Computed values

compound	symmetry	method	remark	enthalpy of formation [eV atom⁻¹]	experiment
vulcanite copper monotelluride	-	r²SCAN0	-	-0.16	formation enthalpy = -23.5 kJ/mol (give or take 0.016, at 298 K, from the electromotive force of cells)
B20 manganese monosilicide	-	rVV10	-	-0.37	formation enthalpy = -60 kJ/mol
cubic sodium bromate	P2_13	optB86b-vdW	-	-0.67	formation enthalpy = -334.1 kJ/mol (298.15 K, National Bureau of Standards evaluation of thermochemical measurements)
orthorhombic CsNbB2O6	Pmn2_1	revPBE	-	-2.40	-
Cs2TeI6	Fm-3m	r²SCAN-L	-	-0.91	-
orthorhombic CsSc(SeO3)2	Pnma	hybrid DFT (HSE06)	-	-1.80	-
monoclinic rubidium tetrachloroaurate	C2/c	vdW-DF2	-	-1.17	formation enthalpy = -614 kJ/mol (isoperibol solution calorimetry)
rhombohedral Bi2Te3	R-3m	B3LYP	it relaxed far from the starting structure	-0.22	formation enthalpy = -78.7 kJ/mol (hexagonal, 298 K)
dioptase (CuSiO3·H2O)	-	r²SCAN+rVV10	-	-1.73	formation enthalpy = -324.8 kcal/mol for CuSiO3(H2O) (dioptase)
beta-Ti3Au	Pm-3n	vdW-DF2	-	-0.28	-
PrAs	Fm-3m	revTPSS	-	-1.58	formation enthalpy = -73.4 kcal/mol (NaCl structure)
rhombohedral sodium indate	R-3m	MS2	-	-1.68	-
tetragonal BaLa2ZnO5	I4/mcm	DFT (PBEsol)	-	-2.87	-
orthorhombic aluminum tungstate	-	r²SCAN, corrected for spin-orbit coupling	-	-2.58	-
holmium orthoferrite perovskite	-	PBE+D3	-	-2.50	formation enthalpy = -1389 kJ/mol, or -2.879 eV/atom (compiled experimental thermochemistry)
CsGeB3O7	Pna21	SCAN	-	-2.41	-